Compound  Symmetry  Method  Result  measured
ThGaCsS4  No. 11  r²SCAN+rVV10  minimum Ga–S interatomic distance 2.23 Å; minimum Th–S interatomic distance 2.78 Å; minimum Cs–S interatomic distance 3.39 Å  -
Sc6AgTe2  Pnma  r²SCAN  mean atomic volume 23.6 Å3/atom  volume = 23.34 Å³/atom (diffraction)
Co8TiZr3  No. 160  r²SCAN  stiffness matrix element C11 280 GPa; stiffness matrix element C12 118 GPa; stiffness matrix element C13 107 GPa; stiffness matrix element C33 290 GPa; stiffness matrix element C44 71.0 GPa; stiffness matrix element C14 -14.6 GPa  -
InZnPt2Ba  No. 119  r²SCAN  width of the hyperbolic region 0.00 eV; mean imaginary part of the interband dielectric function from 800 to 2500 nm 26  -
NaAsSe3  No. 4  r²SCAN+rVV10 shifted to the HSE06 gap  calculated absorption onset relative to the band gap 0.08 eV; absorption threshold for vertical transitions at α = 10 μm⁻¹ 1.89 eV; direct-transition absorption coefficient α(589 nm) 17 per μm; maximum theoretical PV efficiency for a 0.5-micrometer-thick absorber (direct absorption only) 29.6 %  -
Zn3Mg  No. 166  r²SCAN  stiffness matrix element C11 132 GPa; stiffness matrix element C12 55.3 GPa; stiffness matrix element C13 41.7 GPa; stiffness matrix element C33 160 GPa; stiffness matrix element C44 29.9 GPa; stiffness matrix element C14 8.7 GPa  -
V2EuK3O8  No. 11  r²SCAN  shear modulus 23.4 GPa; Young's modulus of elasticity 60.2 GPa; Poisson's ratio 0.29; ρ 3.79 g/cm3; incompressibility K 46.2 GPa; A^U 0.91  -
RhCo2CaSi2  No. 74  r²SCAN  EFG tensor eigenvalue V_zz for Ca 2.88 ×10²¹ V/m²; asymmetry parameter of the electric field gradient at Ca 0.02; Ca quadrupolar coupling magnitude 2.84 MHz; highest nuclear quadrupole resonance frequency of calcium 0.609 MHz; EFG tensor eigenvalue V_zz for Co -2.23 ×10²¹ V/m²; asymmetry parameter of the electric field gradient at Co 0.99  -
HgNa2SiS4  No. 82  r²SCAN+rVV10  convex hull distance ΔE_hull 35 meV/atom; energy of cohesion 3.44 eV atom⁻¹; ρ 3.52 g/cm3; formation enthalpy with spin-orbit coupling -0.922 eV atom⁻¹  -
C15H11Cl2NOS  No. 2  r²SCAN+rVV10  energy offset between the first and second valence bands 0.00 eV  -
SrRhSn  C2/m  r²SCAN  real part of the dielectric constant at a wavelength of 633 nm -4.2; imaginary part of the relative permittivity at 633 nm 17  -
PuCa3N4  No. 13  r²SCAN  electron effective mass m* 13.00 m₀  -
ZnCuCa4  No. 123  r²SCAN  mean atomic volume 29.4 Å3/atom  -
Ag2SbTeSe4  No. 15  HSE  calculated band gap E_g 0.00 eV  -
ZnCeTlTe3  No. 63  r²SCAN+rVV10  magnitude of m_s(Ce) with SOC 1.04 μ_B  -
Ba12Pt5P  C2/m  r²SCAN+rVV10  average Bader volume per Ba atom 46.4 Å3; average Bader volume per Pt atom 43.9 Å3; average Bader volume per P atom 41.5 Å3  -
AlPt6Mn5  No. 65  r²SCAN  average Bader volume per Mn atom 10.2 Å3; average Bader volume per Pt atom 20.1 Å3; average Bader volume per Al atom 5.4 Å3  -
AcLa3O4Cl4  No. 25  r²SCAN  EFG tensor eigenvalue V_zz for Ac 6.15 ×10²¹ V/m²; asymmetry parameter of the electric field gradient at Ac 0.05  -
PaScMg2N4  No. 10  r²SCAN shifted to the HSE06 gap  absorption threshold for vertical transitions at α = 1 μm⁻¹ 3.23 eV; calculated absorption onset relative to the band gap 0.63 eV; absorption threshold for vertical transitions at α = 10 μm⁻¹ 3.72 eV; direct-transition absorption coefficient α(589 nm) 0.00 per μm; maximum theoretical PV efficiency for a 0.5-micrometer-thick absorber (direct absorption only) 2.0 %  -
(C6H10O4N2)Cl2  No. 2  r²SCAN+rVV10  nitrogen 2p occupation number per atom 3.8; centroid of the occupied N 2p PDOS (E_VBM = 0) -8.91 eV; chlorine 3p occupation number per atom 5.6; centroid of the occupied Cl 3p PDOS (E_VBM = 0) -2.56 eV  -
VS2  R3m  r²SCAN+rVV10  vanadium 3d occupation number per atom 3.8; centroid of the occupied V 3d PDOS (E_VBM = 0) -2.75 eV; sulfur 3p occupation number per atom 4.4; centroid of the occupied S 3p PDOS (E_VBM = 0) -3.36 eV  -
In4ZnMg4  No. 139  r²SCAN  3d-projected local density of states at the Fermi level per eV per zinc atom 0.008; 5s-projected local density of states at the Fermi level per eV per indium atom 0.13; 5p-projected local density of states at the Fermi level per eV per indium atom 0.44  -
Zn2YCa  No. 123  r²SCAN  imaginary part of the dielectric constant due to interband transitions at 0.5 eV 84; imaginary part of the dielectric constant due to interband transitions at 0.75 eV 39; imaginary part of the dielectric constant due to interband transitions at 1 eV 19; imaginary part of the dielectric constant due to interband transitions at 1.25 eV 12; imaginary part of the dielectric constant due to interband transitions at 1.5 eV 10; imaginary part of the dielectric constant due to interband transitions at 2 eV 13  -
YPb2RbF8  No. 47  r²SCAN  calculated smallest valence-to-conduction band separation at the same k-point 4.99 eV; calculated energy gap including spin-orbit interaction 4.43 eV  -
Cr2AgBaO8  No. 2  HSE  calculated smallest valence-to-conduction band separation at the same k-point 1.90 eV  -
Na2Pb2O3  C2/m  r²SCAN+rVV10  effective mass of electrons in the layer plane 0.67 m₀; electron effective mass m_n* (density of states) 1.3 m₀; effective density of states in the conduction band at 300 K 3.9e+19 cm^-3; ΔE to next CB 1.38 eV; effective hole mass 1.5 m₀; in-plane hole effective mass 4.5 m₀  -
Nb2CuLiO6  No. 146  r²SCAN  effective mass of conduction electrons within the a–b plane 2.2 m₀; m_e*[001] 0.99 m₀  -
La6Ge3Se14  No. 143  r²SCAN+rVV10  minimum Ge–Se interatomic distance 2.32 Å; minimum La–Se interatomic distance 3.01 Å  -
Ca2AgO2(AsO4)  Cmc21  r²SCAN  pressure derivative of the band gap -10.8 meV/GPa; calculated band gap volume deformation potential 0.43 eV; calculated hydrostatic deformation potential of the lowest direct gap (dE/d ln V) -0.46 eV; incompressibility K 39.6 GPa  -
C10H6N2S2  No. 15  r²SCAN+rVV10  stiffness matrix element C46 -3.0 GPa  -
YCsGeI6  No. 149  HSE  calculated band gap E_g 3.78 eV  -
h-BN-type ZnO  No. 194  r²SCAN  bulk modulus K 155 GPa  ZnO (P63mc): bulk modulus = 139.4 GPa (adiabatic)